DFT (PBEsol) run on orthorhombic TiHf2NbC4 [#25] finished: formation energy = -0.9 eV/atom
DFT (r2SCAN) run on NbCuNi6 [Cmmm] finished: mean atomic volume = 11 Å³ per atom
DFT (r2SCAN) run on cubic Au [#225], +2% strain applied along the [110] axis finished: density = 18.59 g/cc, average nearest-neighbor distance = 2.908 Å, minimum distance from Au to its nearest neighbors = 2.908 Å, longest Au–X distance (X = first-shell neighbor) = 2.975 Å, mean strain normal to the load axis = -0.827 %; vs observed: unstrained Au (fcc, Fm-3m): density = 19.31 g/cm³
r2SCAN+rVV10 run on trigonal W2TiMoTe8 [#156] (remark: without LO-TO splitting) finished: highest-frequency Γ mode without LO–TO splitting = 299 cm⁻¹
HSE06+D3(BJ) run on monoclinic CuC4N2H4Cl2 [#12], at 6 gigapascals (remark: without LO-TO splitting) finished: highest-frequency Γ mode without LO–TO splitting = 3294 cm⁻¹
DFT (r2SCAN) run on monoclinic RbTlPdF3Br [#6], (001) plane strained biaxially by +2%, remaining dimensions unchanged finished: strain energy per atom = 3.075 meV per atom, half-trace of the in-plane stress tensor (compression negative) = 1.051 GPa
hybrid DFT (HSE06) run on Li2CdSiSe3Te [Cm] (remark: without LO-TO splitting) finished: highest-frequency Γ mode without LO–TO splitting = 436 cm⁻¹
PET-OMat-S (machine-learned potential) run on tetragonal ordered Mg0.5Zn0.5O [#115], -1% (001) biaxial strain finished: mean atomic volume = 12 Å³ per atom
hybrid DFT (HSE06) run on tetragonal ordered Ga0.6Al0.4N [#119], at 4 gigapascals finished: calculated E_g^dir = 3.951 eV; vs observed: Ga0.6Al0.4N (alloy, wurtzite, P63mc): band gap = 4.22 eV (film, 295 K, optical transmission)
HISS run on rhombohedral ordered Hf0.5Ti0.5N [#166] finished: density of states within about 0.4 eV of the Fermi energy = 0.303 states/eV per atom
DFT (PBEsol) run on orthorhombic MgCuAl [#74], at 15 gigapascals finished: lowest zone-center optical phonon frequency (negative if imaginary) = 115.6 cm⁻¹
SevenNet-l3i5 (machine-learned potential) run on orthorhombic Zr2Ni2Ga [#65] finished: VRH shear modulus G = 24.54 GPa, Hill-averaged Young's modulus = 68.88 GPa, Poisson's ratio (Hill) = 0.404, v_L (polycrystal) = 4.483 km/s, shear sound speed (polycrystalline) = 1.803 km/s, θ_D from the mean sound velocity = 240.0 K
hybrid DFT (HSE06) run on ScHfTi2Sb2 [I4mm] finished: calculated band gap = 0.0 eV
MACE-MPA-0 (machine-learned potential) run on VAu4 [I4/mmm] finished: elastic modulus C44 = 32.14 GPa, Poisson's ratio (Hill) = 0.394, v_L (polycrystal) = 3.250 km/s, shear sound speed (polycrystalline) = 1.361 km/s, θ_D from the mean sound velocity = 177.7 K
CHGNet 0.3.0 (machine-learned potential) run on trigonal Ti6O [#162], -1% strain applied along the [11-20] axis finished: lowest zone-center optical phonon frequency (negative if imaginary) = -112.9 cm⁻¹
hybrid DFT (HSE06) run on monoclinic WTiSi2 [#11] finished: formation energy = -0.4 eV/atom
DFT (r2SCAN) run on rhombohedral Hf2RhAl3 [#166] finished: formation energy = -0.7 eV/atom
DFT (r2SCAN) run on BaCd2O3 [P-3m1] finished: mean atomic volume = 15 Å³ per atom
hybrid DFT (HSE06) run on tetragonal Ag2HgGeTe4 [#121], +1.5% (100) biaxial strain finished: calculated E_g^dir = 0.193 eV, strain energy per atom = 2.291 meV per atom, half-trace of the in-plane stress tensor (compression negative) = 0.700 GPa
EAM (force field) run on TiCuAl4 [I4/mmm] finished: mean atomic volume = 20 Å³ per atom
TPSS run on orthorhombic SrN6 [#70] (remark: doubtful: it includes the strain energy of another functional's geometry) finished: formation energy = -0.1 eV/atom; vs observed: formation enthalpy = 8.8 kJ/mol (298 K)
MS2 run on tetragonal Nb2In [#139] finished: mean atomic volume = 19 Å³ per atom
DFT (PBEsol) run on Mn5Pd [P4/mmm] (remark: doubtful) finished: net magnetization = 0.5 Bohr magnetons per atom
r2SCAN+D3(BJ) run on orthorhombic AlTe [#42] finished: calculated band gap = 1.2 eV
SevenNet-0 (machine-learned potential) run on orthorhombic Cr2FeCo3Ga2C2 [#69] finished: mean atomic volume = 11 Å³ per atom
rev-vdW-DF2 run on Hf3TaP4 [P3m1] finished: calculated band gap = 0.0 eV
DFT (PBEsol) run on GaAl2P2Sb [I-4m2] finished: bulk modulus B_0 = 72 GPa
WC run on trigonal ordered Mg0.125Zn0.875S0.125Se0.875 [#156] finished: electron effective mass m* = 0.12 m₀
r2SCAN+D3(BJ) run on triclinic Hf2TiSe4S2 [#2] finished: mean atomic volume = 23 Å³ per atom
hybrid DFT (HSE06) run on orthorhombic Ti5Te [#65], at 4 gigapascals finished: calculated band gap = 0.0 eV
hybrid DFT (HSE06) run on tetragonal ScZrCdZn [#99] (remark: doubtful: it includes the strain energy of another functional's geometry) finished: formation energy = -0.3 eV/atom
DFT (PBEsol) run on monoclinic CsVS2 [#15] finished: lowest zone-center optical phonon frequency (negative if imaginary) = 45.41 cm⁻¹